Calculated properties

compound; symmetry; expt.; method; remark; enthalpy of formation [eV/atom]
monoclinic Al4 B1 Ga1 P6; Cm; -; PBEsol+D3(BJ); doubtful: it includes the strain energy of another functional's geometry; -0.35
tetragonal Bi2O2Se (bismuth oxyselenide); I4/mmm; formation enthalpy = -437.7 kJ/mol, or -0.9072 eV/atom (298 K, temperature dependence of measured decomposition pressure); HSE06; -; -0.90